crystal, space group, case, method, remark, result, experimental value
Cu3Al4, No. 12, -, PET-MAD-S 1.6 (machine-learned potential), -, lowest optical phonon at the zone centre (negative if imaginary) 90.05 cm⁻¹, -
ZnS, No. 160, "Ag_{Zn} (site 3 of 4), substitution level 1/16", DFT (r2SCAN), "doubtful: the moment doesn't fit the electron count, so bands are partly filled on this k-mesh", net spin moment of the cell 0.778 μB; largest spin moment on one atom 0.154 μB, -
Y3SiN4Br, No. 215, "Sc_{Y}, substitution level 1/12", MACE-MPA-0 (machine-learned potential), -, substitution energy 0.40 eV, -
AlB3N2P2, No. 8, "(010) slab, film thickness 6.1 Å", PBE+D3, -, ionization potential 4.99 eV, -
MoSTe, -, "Bi substituting for Te in a sheet, 1 in 12", DFT-PBEsol, -, substitution energy 1.38 eV, -
ordered Si0.5Ge2.5N4, No. 166, -, DFT-PBEsol, -, bulk modulus 244 GPa, -
4H-Cu, P63/mmc, "(0001) surface, 14.5 Å film", PW91, -, work function 4.85 eV, "Cu (fcc, Fm-3m): work function = 4.65 eV (polycrystal, photoelectric)"
MnPS3, No. 12, "nanosheet, 1L", DFT (LDA), not the ground state, largest spin moment on one atom 4.427 μB, -
ordered MoSSe0.5Te0.5, No. 156, with -3% equibiaxial strain applied parallel to (0001), HSE06@PBE, -, theoretical widest gap near the Fermi level 1.031 eV; theoretical gap between filled and empty levels 1.031 eV, -
t-HfO2, -, "(100) slab, film thickness 8.9 Å", PBE0@PBE, -, theoretical band gap 5.64 eV, bulk HfO2 (phase not stated): band gap = 5.8 eV (approximate)
monoclinic ZrO2, -, "V_{O}^{0} (3-fold site), 24-atom host supercell, Zr-rich regime", PET-OMAD-S (machine-learned potential), -, defect formation energy 1.33 eV, -
CsAg3S2, C2/m, "(100) surface, 14.6 Å film", DFT (r2SCAN), -, theoretical smallest direct gap 0.823 eV, -
TiSiO4, I41md, "V substituting for Ti, 25% V", PBE+U, -, theoretical widest gap near the Fermi level 1.641 eV; theoretical gap between filled and empty levels 1.641 eV, -
NaSrP, No. 189, "(10-10) slab, film thickness 20.0 Å", DFT-PBEsol, doubtful: it includes the strain energy of another functional's geometry, surface energy 0.73 J/m², -
As2Se3, No. 14, "nanosheet, thickness of 2 layers", HSE06@PBE, -, theoretical smallest direct gap 1.994 eV, "bulk As2Se3 (phase not stated): smallest direct gap = 2.2 eV (single crystal, optical absorption and photoconduction)"
PtNiAl2, No. 31, "(100) slab, film thickness 6.2 Å", PBE+rVV10L, -, work function 4.75 eV, -
ordered Ga0.2Al0.8P0.6As0.4, No. 44, "(100) slab, film thickness 4.0 Å", DFT-PBE, -, mean distance to the nearest neighbour 2.333 Å; distance between the film's outermost nuclei 2.796 Å; shortest distance between two atoms 2.301 Å, -
SrAg2Si2, No. 139, "(100) slab, film thickness 4.3 Å", DFT (LDA), -, surface energy 1.18 J/m², -
C, Fd-3m, "Si substituting for C, 1 in 32", DFT (r2SCAN), -, lattice constant a 3.622 Å; mean distance from the doped site to its 4 nearest neighbours 1.744 Å; change in volume per atom 5.057 %, -
rhombohedral LaAlO3, No. 167, "(11-20) slab, film thickness 10.7 Å", r²SCAN+D4, -, electron affinity 2.18 eV, -
delta′-Ti2N, -, "C_{N}, substitution level 1/10", DFT-PBEsol, -, substitution energy 2.27 eV, -
Ti3NbCN3, No. 160, "V_{C}^{0}, 32 atoms per supercell", DFT (r2SCAN), -, density of states within about 0.4 eV of the Fermi level 0.403 states/eV per atom, -
orthorhombic PtSi, Pnma, "(100) surface, 8.4 Å film", DFT-PBE, -, density of states within about 0.2 eV of the Fermi level 0.358 states/eV per atom, -
BaLi2GeSe4, I-42m, -, DFT-PBE, -, theoretical band gap 1.25 eV, band gap = 2.4 eV (powder)